Calculated properties

Q: What does r2SCAN+D3(BJ) give for C4Cl4S3 in P-1 (at 4.5 gigapascals)?
A: The mean atomic volume is 17.0 Å³/atom.
As measured, C4Cl4S3 (P-1) at ambient pressure has a volume of 21.18 Å³/atom (180 K, diffraction).

Q: What does GFN1-xTB (tight binding) give for RuO2 in P42/mnm (+0.5% biaxial strain in the (110) plane)?
A: The mean atomic volume is 10.6 Å³/atom.
As measured, unstrained RuO2 (P42/mnm) has a volume of 10.46 Å³/atom (diffraction).